Simulation summary

We ran PBE on FeMnPdNi (Pmmm) (+2% uniaxial strain along [010], other dimensions held) and found that its near-Fermi-level density of states (DOS, window half-width ≈ 0.2 eV) is 1.041 states/eV per atom, its mean carrier speed at the Fermi energy is 3.051 10⁵ m/s, its spin polarization near the Fermi level is -61.29 %, its max. atomic spin moment m_s is 3.560 μB, its E(ε) − E(0) is 2.543 meV atom⁻¹ and its uniaxial stress σ (positive in tension) is 3.275 GPa.
We ran PBEsol on K2PdBr4 (P4/mmm) and found that its volumetric mass density is 3.610 g/cm3, its avg. NN distance r_NN is 2.702 angstrom, its unit cell dimension a is 7.345 angstrom, its unit-cell edge length c is 4.299 angstrom and its mean first-shell distance ⟨R⟩ for the Br site is 2.433 angstrom. Measurements on K2PdBr4 (P4/mmm) find a density of 3.559 g/cm³ and a = 7.409, c = 4.309 Å (X-ray diffraction).
When Rh₂O₃ (R3̄c, #167) (+1% (0001) biaxial strain) is calculated with PET-OMat-S (machine-learned potential), the lowest optical phonon frequency at Γ (imaginary shown as negative) is 185.2 cm⁻¹.
When AlB2-type BaGa₂ is calculated with WC, the N(E_F) is 0.773 states/eV per atom and the mean carrier speed at the Fermi energy is 2.713 10⁵ m/s.
When MgBi₂TiO₆ (R3, #146) (-0.8% (0001) biaxial strain) is calculated with RPBE, the calculated lowest direct band-gap energy E_dir is 2.763 eV.
We ran PBE on SnGeSe4 (P-3m1) and found that its N(E_F) is 0.162 states/eV per atom.
We ran PBE on Li₂PtC₂ (P3̄m1, #164) (ε_[112̄0] = +1%, uniaxial) and found that its V/N is 14 Å³ per atom.
When Hf₃Nb₂Cr₃N₈ (Pm, #6) is calculated with PBEsol, the near-Fermi-level density of states (DOS, window half-width ≈ 0.4 eV) is 0.323 states/eV per atom, the spin polarization near the Fermi level is -9.87 % and the max. atomic spin moment m_s is 1.997 μB.
We ran PBEsol on PbSiGe2 (P3m1) (+3% biaxial strain in the (0001) plane) (remark: doubtful) and found that its E(ε) − E(0) is 15.51 meV atom⁻¹.
We ran PBEsol on NbH (I4/mmm, #139) (-0.75% (001) biaxial strain) (remark: without LO-TO splitting) and found that its highest optical phonon frequency at Γ is 1583 cm⁻¹.
When MgSnN₂ (R3m, #160) (+2% (112̄0) biaxial strain) is calculated with LDA, the E(ε) − E(0) is 8.077 meV atom⁻¹ and the ⟨σ_∥⟩ (tension positive) is 4.562 GPa.
We ran PET-OMAD-S (machine-learned potential) on ordered Ta₀.₅Nb₀.₅C (R3̄m, #166) (-2.25% [11̄00] uniaxial strain, lateral dimensions fixed) and found that its E(ε) − E(0) is 8.603 meV atom⁻¹ and its uniaxial stress σ (positive in tension) is -11.38 GPa.
When LuTaO₄ (P4̄m2, #115) is calculated with HSE06@PBE, the calculated electronic band gap is 4.5 eV.
When InGa₂ScN₄ (P4̄2m, #111) is calculated with MACE-MPA-0 (machine-learned potential), the V/N is 13 Å³ per atom.
When cubic LaAlO3 (Pm-3m) (-2% uniaxial strain along [001]) is calculated with HSE06@PBE, the calculated electronic band gap is 4.9 eV. Measurements on unstrained LaAlO3 (rhombohedral perovskite, R-3c) find a band gap of 5.5 eV (single crystal, 300 K, VUV optical absorption).
We ran MACE-MPA-0+D3(BJ) (machine-learned potential) on NaLaZr₂O₆ (P4/mmm, #123) and found that its lowest optical phonon frequency at Γ (imaginary shown as negative) is -91.45 cm⁻¹.